LaSb3O9 (P21/m): theory against experiment

### Volume
| source | value | notes |
|---|---|---|
| r2SCAN | 12.93 Å³/atom | calculated |
| measured | 13.25 Å³/atom | 293 K, diffraction |